Li3BiS4 (space group I-42m) was studied in r2SCANh, where its calculated band-gap energy equals 2.00 eV.
Within PET-OMAD, quasi-harmonic to first order (on a structure that the potential relaxed and DFT didn't), CuAlO2 (space group R-3m) is found to have an orientationally averaged coefficient of linear thermal expansion α at room temperature from a machine-learned interatomic potential of 7.0 10⁻⁶/K, an average linear CTE (300–1000 K, MLIP) of 9.0 10⁻⁶/K, an average Grüneisen parameter at room temperature from a machine-learning potential of 1.18, an a-axis CTE at room temperature (MLIP) of 11.0 10⁻⁶/K, a b-axis CTE at room temperature (ML potential) of 11.0 10⁻⁶/K and a thermal expansion coefficient along the c axis at room temperature from a machine-learned potential of -0.9 10⁻⁶/K. In the lab, it shows a linear thermal expansion coefficient of 4.1 10⁻⁶/K (delafossite, along c, 298 to 1273 K) and a linear thermal expansion coefficient of 4.1 10⁻⁶/K (delafossite, along c).
Within r2SCAN+D4, LuTeF7 (space group P-1) is found to have an average volume per atom of 14.1 A^3/atom.
Within DFT (r2SCAN), KBiClF6 (space group Cm) is found to have a ΔEf of -2.12 eV per atom.
Within r2SCAN+U, Co3BO6 (space group P21) (NSP calculation) is found to have a ΔEf of -1.49 eV per atom.
Within DFT-LDA, Cu2MgO4 (space group P2/c) is found to have an average volume per atom of 10.4 A^3/atom.
Within DFT (PBE), Hf3Pt (space group Cmcm) is found to have a ΔEf of -0.54 eV per atom.
BeB2O4 (space group Pc) was studied in DFT (r2SCAN), where its D_calc equals 3.20 g/cm^3 and its energy of cohesion equals 6.60 eV per atom.
Within DFT (r2SCAN), KGd2CuS4 (space group Cmcm) is found to have a modulus of elasticity in shear of 33 GPa and a tensile modulus of 82 GPa.
KO2 (space group C2/c) was studied in DFT (r2SCAN), where its average volume per atom equals 19.2 A^3/atom. In the lab, KO2 (I4/mmm) shows a volume of 18.16 Å³/atom (diffraction).
AgScTe2 (space group P3m1) was studied in hybrid DFT (HSE06), where its calculated band-gap energy equals 1.32 eV.
K2CuF4 (space group Cmce) was studied in DFT (PBEsol), where its energy width of the frontier d-orbital band equals 0.54 eV, its dominant hopping parameter t for the frontier d bands equals 0.075 eV, its dimension of the network formed by the dominant hoppings tij equals 1 and its on-site energy spread within the frontier d manifold equals 0.00 eV.
Within r2SCAN+rVV10, Hf2Br3Cl3 (space group Pmmn) is found to have a calculated band-gap energy of 0.15 eV.
Within DFT (r2SCAN), Rb2LiVCl6 (space group R-3m) is found to have a magnetization M of 0.00 μB/atom.
Within DFT (r2SCAN), Ba2NdBiO6 (space group P21/c) is found to have a ΔEf of -2.59 eV per atom.
Within hybrid DFT (HSE06), K5NaP2 (space group Pmmn) is found to have a calculated band-gap energy of 0.85 eV.
Li8Sb2O8(O2) (space group Pc) was studied in DFT (r2SCAN), where its average volume per atom equals 9.2 A^3/atom.
Within r2SCAN+U+rVV10, LiMnPO4·6H2O (space group R3) is found to have an average volume per atom of 8.2 A^3/atom.
Within DFT (r2SCAN), Be4MoN4 (space group P63/mmc) is found to have a magnetization M of 0.00 μB/atom.
SrAu3In3 (space group Pmmn) was studied in DFT (r2SCAN), where its magnetization M equals 0.00 μB/atom.
Within r2SCAN+U, KCoO2 (space group P212121) is found to have a magnetization M of 0.00 μB/atom.
Within DFT (PBE), Ta7V2O9 (space group P2/m) is found to have a magnetization M of 0.00 μB/atom.
Within r2SCAN+rVV10, Tl2Mg2Pt3Se6 (space group R-3m) is found to have a D_calc of 8.37 g/cm^3, an energy above the convex hull of competing phases of -4 meV atom⁻¹ and an energy of cohesion of 4.08 eV per atom.
Within hybrid DFT (HSE06), LiInP2O7 (space group P21) is found to have a calculated band-gap energy of 6.18 eV.
LiFeRhGe (space group F-43m) was studied in the learned potential PET-OMATPES, at its own relaxed structure and not DFT's, where its V0 (MLIP-relaxed structure) equals 13.04 A^3/atom, its E_f (MLIP energies, MLIP-relaxed geometries) equals -0.376 eV per atom and its ML-potential decomposition energy (negative if stable, all structures relaxed with the same potential) equals 82 meV atom⁻¹.
Pd3Pt (space group I4/mmm) was studied in DFT (r2SCAN), where its D_calc equals 14.20 g/cm^3, its energy above the convex hull of competing phases equals 4 meV atom⁻¹, its energy of cohesion equals 4.52 eV per atom and its DOS at the Fermi level equals 1.17 per eV per atom.
BaLaInO4 (space group P21) was studied in hybrid DFT (HSE06), where its calculated lowest direct bandgap equals 4.24 eV.
Rh3Zn (space group Pm-3m) was studied in DFT (PBE), where its D_calc equals 11.07 g/cm^3, its energy above the convex hull of competing phases equals 84 meV atom⁻¹, its energy of cohesion equals 4.67 eV per atom and its DOS at the Fermi level equals 1.24 per eV per atom.
Within r2SCAN+rVV10, Li2CoCl4 (space group Cmmm) is found to have a maximum local magnetic moment of 2.60 μ_B, a magnetic polarization J of 0.00 T and an energy of the lowest non-ferromagnetic order relative to the ferromagnetic state of -3 meV per magnetic atom. Measurements on Li2CoCl4 (Cmmm) find an ordered moment of 2.1 μB (for Co, 1.5 K, zero-field neutron powder diffraction) and a saturation moment per atom of 0.34 μB (powder, in a saturating field, 2.5 K, SQUID magnetisation at 70 kOe).
Within DFT (r2SCAN), Na7Bi3O10 (space group C2) is found to have a ΔEf of -1.51 eV per atom.
YCoNi4 (space group Pmc21) was studied in DFT (r2SCAN), where its D_calc equals 7.90 g/cm^3, its energy above the convex hull of competing phases equals 51 meV atom⁻¹, its energy of cohesion equals 4.79 eV per atom and its DOS at the Fermi level equals 0.81 per eV per atom.
Within DFT (r2SCAN), HfZrN2 (space group P63/mmc) is found to have an average volume per atom of 11.8 A^3/atom.